DFT results

crystal & symmetry & case & theory & remark & result & measured \\
\hline
monoclinic LiTl₄Br₃I₂ & C2/m & - & rev-vdW-DF2 & - & computed minimum direct band gap 2.449 eV & - \\
GaAl2P2As & P3m1 & at 1 GPa & GW (G₀W₀@HSE06) & - & computed minimum direct band gap 2.967 eV & - \\
CdZn3Te4 & Pmm2 & - & HSE06 hybrid DFT & - & computed minimum direct band gap 1.980 eV & - \\
rhombohedral Mo₂SSeTe₂ & R3m & +2.4% biaxial strain in the (0001) plane & rev-vdW-DF2 & doubtful: the gap is so narrow that the bands may be crossed or inverted & computed minimum direct band gap 0.765 eV & - \\
monoclinic hafnium titanium oxide Hf₃TiO₈ & C2/m & -1.6% biaxial strain in the (001) plane & HSE06 hybrid DFT & - & computed minimum direct band gap 4.305 eV & - \\
4H-tin(IV) sulfide & - & -3.6% uniaxial strain along [11-20], other dimensions held & r2SCAN+D3(BJ) & - & computed minimum direct band gap 1.864 eV & unstrained SnS2 (P-3m1): smallest direct gap 2.88 eV (optical measurement) \\
tetragonal Ag₂CdSiTe₄ & I4̄2m & - & DD-RSH-CAM & - & computed minimum direct band gap 1.174 eV & - \\
orthorhombic BaMg₂SeS₂ & Immm & -3% uniaxial strain along [001] & r2SCAN meta-GGA & - & computed minimum direct band gap 2.416 eV & - \\
monoclinic Li₃AsSe₃S & Cm & on the lattice of Li3SbSe3S & RS-DDH & - & computed minimum direct band gap 2.986 eV & - \\
monoclinic Ca₄LaB₃O₁₀ & Cm & - & HSE06 hybrid DFT & - & computed minimum direct band gap 6.059 eV & - \\
rhombohedral sodium lithium bismuth iodide NaLi₂BiI₆ & R3 & -1.5% biaxial strain in the (0001) plane & DD-RSH-CAM+SOC & - & computed minimum direct band gap 2.917 eV & - \\
NaAlSbH & P63mc & on the lattice of NaAlAsH & GW (G₀W₀@HSE06) & - & computed minimum direct band gap 3.795 eV & - \\
tetragonal lithium silver gallium telluride LiAgGa₂Te₄ & I4̄ & +2.4% uniaxial strain along [110] & r2SCAN+D4 & - & computed minimum direct band gap 1.504 eV & - \\
trigonal BaZnAsH & P3m1 & - & DSH & - & computed minimum direct band gap 2.145 eV & - \\
AsOBr & P4/nmm & - & DFT-LDA & - & computed minimum direct band gap 1.670 eV & - \\
monoclinic GaBr₂I & C2/m & at 4 GPa & HSE06+D3 & - & computed minimum direct band gap 3.853 eV & - \\
rhombohedral Hf₂TiS₃Se₃ & R3 & - & DFT (PBEsol) & - & computed minimum direct band gap 0.718 eV & - \\
MgHfN2 & I41/amd & - & DFT (PBEsol) & - & computed minimum direct band gap 0.688 eV & - \\
rhombohedral cadmium aluminum oxide Cd₂Al₂O₅ & R3m & - & HSE06 hybrid DFT & - & computed minimum direct band gap 2.055 eV; directionally averaged hole effective mass (harmonic mean) 2.501 m_0 & - \\
InAl3As4 & Amm2 & - & M11 & - & computed minimum direct band gap 5.963 eV & - \\
tetragonal YScO₂H₂ & P4̄m2 & - & HSE06 hybrid DFT & - & computed minimum direct band gap 4.692 eV; directionally averaged hole effective mass (harmonic mean) 1.663 m_0 & - \\
two-layer pseudowollastonite (calcium metasilicate) & - & -1.2% uniaxial strain along [001] & M06-SX & - & computed minimum direct band gap 6.855 eV & - \\
monoclinic Bi₂Te₂Se & P2₁/m & - & r2SCAN meta-GGA & - & computed minimum direct band gap 0.762 eV & Bi2Te2Se (kawazulite, rhombohedral tetradymite-type, R-3m): band gap 0.28 eV (295 K, infrared transmission) \\
monoclinic InAl₂GaBAs₅ & Cm & +3% biaxial strain in the (001) plane, other dimensions held & HSE06 hybrid DFT & - & computed minimum direct band gap 1.196 eV; E_strained − E_unstrained 20.56 meV per atom; average in-plane stress (tensile positive) 4.730 GPa & - \\